DFT results

ordered AlP<sub>0.5</sub>Sb<sub>0.5</sub> (space group No. 8) by HSE06@PBE -> calculated band gap E<sub>g</sub> 1.5 eV
Br2 Nb1 S1 Se1 (space group No. 12), nanosheet, 1-layer by r²SCAN+D3(BJ) -> calculated band gap E<sub>g</sub> 1.5 eV
Sb2SeTe2 (space group R3m), sheet, 2 layers by HSE -> calculated band gap E<sub>g</sub> 0.6 eV; vs measured: bulk Sb2SeTe2 (alloy, R-3m): band gap 0.24 eV (300 K, infrared transmission)
ordered Sb<sub>2</sub>S<sub>1.5</sub>Se<sub>1.5</sub> (space group No. 10), nanosheet, 2 monolayers by HSE06@PBE -> calculated band gap E<sub>g</sub> 0.6 eV; vs measured: Sb2S1.5Se1.5 (alloy, Pnma): band gap 1.33 eV (nanostructure, optical absorption)
K1 Li4 O5 Ta1 (space group No. 2) by HSE06@PBE -> calculated band gap E<sub>g</sub> 6.7 eV
Al2 As3 Ga1 (space group No. 156) by GGA-PBE -> calculated band gap E<sub>g</sub> 1.1 eV
Ga2 In2 S2 Se1 Te1 (space group No. 157) by HSE -> calculated band gap E<sub>g</sub> 0.7 eV
Rh3 W1(0001) surface (space group No. 194), thickness t = 4.3 Å by BLYP -> calculated band gap E<sub>g</sub> 0.0 eV
tetragonal lead titanium oxide by LAK (remark: doubtful: it relaxed to a cell whose proportions differ from the given one's by over 8%) -> calculated band gap E<sub>g</sub> 2.5 eV
ordered Si<sub>0.5</sub>Ge<sub>0.25</sub>Sn<sub>0.25</sub>(11-20) surface (space group No. 160), slab thickness 6.1 Å, H-passivated by HSE -> calculated band gap E<sub>g</sub> 2.1 eV
2H-carborundum by HSE06@PBE -> calculated band gap E<sub>g</sub> 3.2 eV; vs measured: band gap 3.33 eV (2H, indirect)
CdI2-type nickel(IV) oxide by HSE03 -> calculated band gap E<sub>g</sub> 2.1 eV
BaCl2, (10-10) film, about 14 Å thick, with Br for the outermost Cl by HSE06@PBE -> calculated band gap E<sub>g</sub> 5.7 eV
CuAu-type MgIn(110) surface, thickness t = 18.3 Å by DFT-LDA -> calculated band gap E<sub>g</sub> 0.0 eV
hafnium pentatelluride (space group No. 63) by HSE -> calculated band gap E<sub>g</sub> 0.0 eV; vs measured: band gap 0.01 eV (single crystal, 4.2 K, magneto-infrared Landau level spectroscopy)
C6 Ta5 Zr1 (space group No. 12) by GGA-PBE -> calculated band gap E<sub>g</sub> 0.0 eV